Simulation summary

With HSE06@PBE, we obtain for the t-HfO2 (100) surface (8.9 Å film) a calculated band gap of 4.90 eV. Measurements on bulk HfO2 (P21/c) find a band gap of 5.9 eV. Calculations on the orthorhombic TaMo4 (010) surface (space group No. 69) (6.7 Å film) with PBE yield a calculated band gap of 0.00 eV. Calculations on the (11-20) surface of wurtzite ZnS (space group P63mc) (3.8 Å film) with PW91+U yield a calculated band gap of 3.38 eV. Measurements on bulk ZnS (2H, P63mc) find a band gap of 3.91 eV (2 K, gap at Gamma). Calculations on the antifluorite Mg2Sn (111) surface (11.7 Å film) with r2SCAN yield a calculated band gap of 0.48 eV. Measurements on bulk Mg2Sn (antifluorite, Fm-3m) find a band gap of 0.33 eV (0 K). Calculations on monoclinic ordered In0.25Ga0.75Se (space group No. 11) with r2SCAN+D4 yield a calculated band gap of 1.23 eV. With PBEsol, we obtain for trigonal Ga3P2As (space group No. 156) a calculated band gap of 1.18 eV. With PBEsol, we obtain for the tetragonal MgIn (110) surface (space group No. 123) (6.9 Å film) a calculated band gap of 0.00 eV. Calculations on tetragonal ordered Zr0.5Ti0.5O2 (space group No. 119) with HSE03 yield a calculated band gap of 3.53 eV. As measured, Zr0.5Ti0.5O2 (alloy, Pbcn) has a band gap of 3.65 eV (diffuse reflectance at room temperature). Calculations on the rhombohedral ordered Ga0.8Al0.2Sb (11-20) surface (space group No. 160) (8.7 Å film) with PBE0 yield a calculated band gap of 1.75 eV. In the lab, Ga0.8Al0.2Sb (alloy, F-43m) shows a band gap of 0.94 eV (300 K, cast ingot, p-type 8.6e17 to 2.8e18 cm-3, optical). Calculations on orthorhombic ordered TlSe0.25S0.75 (space group No. 42) with optB86b-vdW yield a calculated band gap of 0.44 eV. With PBEsol, we obtain for rhombohedral Sn4GeS3Te2 (space group No. 160) (remark: doubtful: the gap is so narrow that the bands may be crossed or inverted) a calculated band gap of 0.13 eV. Calculations on the monoclinic Pt3Au (001) surface (space group No. 15) (4.6 Å film) with PBE yield a calculated band gap of 0.00 eV.